Formula, Symmetry, Case, Method, Remark, Result, measured
BeCdZn2S4, "R3m, rhombohedral", "(0001) biaxial strain, ε = -3%", DFT (PBEsol), -, lowest Γ-point phonon frequency excluding acoustic modes (imaginary reported as negative) 39.04 1/cm; average high-frequency dielectric constant 6.155; isotropically averaged refractive index n(λ → ∞) 2.481, -
tetragonal SiS2, I-42d, +0.8% biaxial strain in the (001) plane, PBE0-1/3, -, volume 22.3 Å^3/atom, unstrained SiS2 (I-42d): volume = 21.34 Å³/atom (diffraction)
KAuC2, "P42/mmc, tetragonal", "(001) biaxial strain, ε = +1.2%", r2SCAN meta-GGA, -, calculated band gap Eg 2.33 eV, -
TaNb3Mo3Al, "R3, rhombohedral", -, DFT (PBEsol), -, density of states within about 0.2 eV of the Fermi energy 0.622 states/eV per atom; GH 92.49 GPa; polycrystalline Young's modulus (Hill) 242.2 GPa; elastic stiffness constant C11 329.4 GPa; elastic stiffness constant C12 144.7 GPa; elastic stiffness constant C13 161.2 GPa, -
PbSnSSe, "P2/m, monoclinic", uniaxial strain ∥ [100]: -1%, GAM, -, lowest Γ-point phonon frequency excluding acoustic modes (imaginary reported as negative) -101.9 1/cm, -
RuAgZn2, P4/mmm, on the lattice of RuCuZn2, r2SCAN meta-GGA, -, electron-phonon resistivity at 300 K 4.7 μΩ·cm, -
Sn3SiGe4, P-43m, -, DFT (PBEsol), -, density of states within about 0.4 eV of the Fermi energy 0.071 states/eV per atom; highest phonon frequency at q = 0 for the cell used in the calculation 342.9 1/cm; ΔH_mix relative to SiGe (F-43m) and SnGe (F-43m) 28.69 meV/atom, -
MgLiVO4, "Cmcm, orthorhombic", under 2.5 GPa, HSE06 hybrid DFT, -, lowest Γ-point phonon frequency excluding acoustic modes (imaginary reported as negative) 117.0 1/cm, -
AlBN2, "R3m, rhombohedral", "ε = +1.5% along [0001], all other strain components zero", mBJ, -, calculated smallest direct gap 5.268 eV, -
ordered ZnS0.5Se0.5, "R3m, rhombohedral", "(0001) biaxial strain, ε = -1%", r²SCAN-L, -, volume 21.0 Å^3/atom, -
ScZn5, F-43m, -, HSE06 hybrid DFT, -, density of states within about 0.2 eV of the Fermi energy 0.345 states/eV per atom; elastic stiffness constant C11 72.79 GPa; elastic stiffness constant C12 78.81 GPa; elastic stiffness constant C44 44.88 GPa, -
Ga2Al3P3As2, "Imm2, orthorhombic", -, MGGAC, doubtful, conduction-band effective mass 0.37 m_0, -